Simulation summary

## MnAu₁₂Cu₃ [P4/mmm]
r2SCAN meta-GGA results
a-axis length: 4.048 Å
lattice constant c: 15.99 Å

## Heusler TiCo₂Al, Sr substituting for Ti (Sr_{Ti}), 1 in 8
r2SCAN meta-GGA results
a-axis length: 5.862 Å
doped-site bond distance d_avg, averaged over the 8 nearest neighbours: 2.684 Å
volume change per atom: 3.281 %

## Pd₃Ag₅ [Cmmm], In substituting for Ag (In_{Ag}) (site 2 of 3), 1 in 20
r2SCAN meta-GGA results
a-axis length: 7.809 Å
unit-cell parameter b: 8.210 Å
lattice constant c: 4.089 Å
doped-site bond distance d_avg, averaged over the 12 nearest neighbours: 2.854 Å
volume change per atom: 0.526 %

## Cu₅Si [P6̄2m]
r2SCAN meta-GGA results
a-axis length: 4.404 Å
lattice constant c: 4.113 Å

## NaAgF₄ [Fmmm]
r2SCAN meta-GGA results
a-axis length: 7.739 Å
unit-cell parameter b: 7.753 Å
lattice constant c: 10.42 Å

## orthorhombic EuF₃
DFT (PBEsol) results
a-axis length: 6.591 Å
unit-cell parameter b: 6.993 Å
lattice constant c: 4.356 Å
experimental value: a = 6.623, b = 7.018, c = 4.396 Å (293 K, X-ray diffraction, on the paper's own axes)

## KCuH₂ [I4̄2d], Mg substituting for Cu (Mg_{Cu}), 1 in 8
r2SCAN meta-GGA results
a-axis length: 5.331 Å
lattice constant c: 7.823 Å
doped-site bond distance d_avg, averaged over the 4 nearest neighbours: 1.893 Å
volume change per atom: 4.241 %

## BaNb₄O₆ [P4/mmm]
r2SCAN meta-GGA results
a-axis length: 4.192 Å
lattice constant c: 8.213 Å
calculated density: 6.962 g cm⁻³
mean nearest-neighbour distance: 2.165 Å
mean interatomic distance between niobium and its 4 nearest neighbouring atoms: 2.099 Å
experimental value: a = 4.182, c = 8.213 Å (X-ray diffraction)

## Pb₂As₃O₆Br [P2₁/m], Te substituting for Br (Te_{Br}), 1 in 4
HSE06 hybrid DFT results
a-axis length: 8.425 Å
unit-cell parameter b: 5.392 Å
lattice constant c: 10.97 Å
doped-site bond distance d_avg, averaged over the 21 nearest neighbours: 3.853 Å
volume change per atom: 0.488 %

## Ti₂InN MAX phase, Pd substituting for Ti (Pd_{Ti}), 1 in 16
r2SCAN meta-GGA results
a-axis length: 3.089 Å
lattice constant c: 14.00 Å
doped-site bond distance d_avg, averaged over the 3 nearest neighbours: 2.558 Å
volume change per atom: 1.137 %

## GeSi₃C₃Sn [Pm], As substituting for Sn (As_{Sn}), 1 in 4
r2SCAN meta-GGA results
a-axis length: 5.789 Å
unit-cell parameter b: 3.267 Å
lattice constant c: 5.891 Å
doped-site bond distance d_avg, averaged over the 4 nearest neighbours: 2.313 Å
volume change per atom: -0.216 %

## SrHfB₂C₂ [P3̄m1], O substituting for C (O_{C}), 1 in 8
r2SCAN meta-GGA results
a-axis length: 3.012 Å
lattice constant c: 8.336 Å
doped-site bond distance d_avg, averaged over the 3 nearest neighbours: 1.986 Å
volume change per atom: 5.244 %